First-principles data

Co2FeZn (P4/mmm) was studied in MACE-MPA-0 (machine-learned potential) (remark: without LO-TO splitting), where its ω_max(Γ) equals 227 cm^-1.

Cr2Co3O8 (No. 64) was studied in PBE+U, where its maximum site-projected spin moment equals 2.560 Bohr magnetons.

SnSi3O8 (C2/m) (-1% uniaxial strain along [010]) was studied in LDA (remark: doubtful: it includes the strain energy of another functional's geometry), where its E_strain equals -0.439 meV/atom.

Within PBE+D3(BJ), In3GaTeSe3 (No. 156) (-3.6% uniaxial strain along [1-100]) is found to have a strain averaged over the two transverse directions of 1.002 %.

Si3Sn (No. 115) (+0.8% biaxial strain in the (001) plane) was studied in LDA, where its wavenumber of the lowest-lying optical phonon at the Brillouin zone centre (negative if imaginary) equals 91.72 cm^-1.

Within revTPSS, Ga2AlP3 (No. 8) (remark: doubtful: it includes the strain energy of another functional's geometry) is found to have a ΔH_f of -0.4 eV per atom.

A 2D sheet of SnGeBi4Se4Te4 was studied in PET-OMat-S (machine-learned potential), where its ΔH_f equals -0.3 eV per atom.

wurtzite SiGe was studied in PET-OMat-S (machine-learned potential), where its ΔH_f equals 0.0 eV per atom.

Within PBEsol, Ir3In (No. 221) (remark: without LO-TO splitting) is found to have an ω_max(Γ) of 206 cm^-1.

TiSnS4 (I-4) (+1.5% uniaxial strain along [001]) was studied in LDA, where its strain averaged over the two transverse directions equals -0.720 %.

KLaTi2O6 (No. 38) was studied in LDA (remark: doubtful; without LO-TO splitting), where its ω_max(Γ) equals 772 cm^-1.

Li2AuSn (No. 216) was studied in PBE, where its density of states N(E) averaged over approximately E_F ± 0.2 eV equals 0.248 states/eV per atom and its mean carrier speed at the Fermi energy equals 10.63 10⁵ m/s.

Within LDA, Ti4In2CN (No. 164) (remark: doubtful: it includes the strain energy of another functional's geometry) is found to have a ΔH_f of -1.1 eV per atom.

Cr2Nb4C3 (No. 164) (on the lattice of Ta2Nb4C3) was studied in PW91, where its magnetization M equals 0.0 Bohr magnetons per atom.

PbCdSSe (No. 156) (-1% uniaxial strain along [11-20]) was studied in HSE06@PBE, where its computed band gap equals 1.0 eV.

ZrS2 (No. 164) (-1.5% biaxial strain in the (0001) plane) was studied in PET-OMat-S+D3(BJ) (machine-learned potential), where its E_strain equals 4.572 meV/atom and its average in-plane stress (tensile positive) equals -2.325 GPa.

Within PBE, CuGe2Sn3O6 (No. 99) (remark: doubtful) is found to have a density of states N(E) averaged over approximately E_F ± 0.4 eV of 0.136 states/eV per atom and a spin polarization ratio near the Fermi energy of -3.66 %.

ThO2 (Fm-3m) (+2% biaxial strain in the (001) plane, other dimensions held) was studied in r2SCAN, where its E_strain equals 17.08 meV/atom and its average in-plane stress (tensile positive) equals 8.970 GPa.

Within GFN1-xTB (tight binding), Ga3AlN4 (No. 156) (at 20 GPa) is found to have a V/N of 11 Å3/atom.

Within PET-MAD-S 1.6 (machine-learned potential), HfIrSi2 (No. 31) is found to have a ΔH_f of -0.7 eV per atom.

Within HSE06@PBE, LaY3O6 (No. 146) (+1.2% biaxial strain in the (0001) plane) is found to have a computed lowest direct band-gap energy E_dir of 6.010 eV.

Ag4CuAuIn2 (No. 25) was studied in PBE, where its density of states N(E) averaged over approximately E_F ± 0.2 eV equals 0.318 states/eV per atom.

Cs2SnBr3I3 (R3m) (+1% biaxial strain in the (11-20) plane) was studied in r2SCAN, where its directionally averaged hole effective mass (harmonic mean) equals 0.835 m_0, its E_strain equals 0.433 meV/atom and its average in-plane stress (tensile positive) equals 0.198 GPa.

PbSb2O6-type SrSb2O6 (P-31m) (+3% biaxial strain in the (0001) plane) was studied in PBE, where its unit cell dimension a equals 5.514 Å, its cell length c equals 5.316 Å, its calculated density equals 5.067 g/cm^3, its mean nearest-neighbor separation equals 2.110 Å, its minimum first-shell distance around Sr equals 2.610 Å and its longest Sr–neighbour distance in the first coordination sphere equals 2.610 Å. Measurements on unstrained SrSb2O6 (P-31m) find a = 5.272, c = 5.366 Å (294 K, diffraction).

Within LDA, Li2ClBr (P3m1) is found to have a V/N of 21 Å3/atom.

Within SCAN, InSb (No. 123) is found to have a computed band gap of 0.0 eV. In experiments on InSb (zincblende, F-43m), the band gap is 0.17 eV (300 K).

Within PET-OMat-S (machine-learned potential), Ta10Ge3Si3 (No. 42) (-1% uniaxial strain along [100]) is found to have a V/N of 16 Å3/atom.

Within WC, CsGa7 (No. 166) (+2% uniaxial strain along [0001]) is found to have a computed band gap of 0.0 eV.

VAsCl (No. 156) (+3% biaxial strain in the (0001) plane) was studied in PBE+D3(BJ), where its ε_⊥ (normal to the (0001) plane) equals -1.907 %.

LaYTa2S8 (No. 8) was studied in PBE, where its ΔH_f equals -1.3 eV per atom.

Within HSE06@PBE, HgZn3S4 (No. 6) (+3% biaxial strain in the (010) plane) is found to have a computed lowest direct band-gap energy E_dir of 1.826 eV.

Cd2AsCl (P3m1) (at 1.5 GPa) was studied in PBE, where its computed band gap equals 0.0 eV.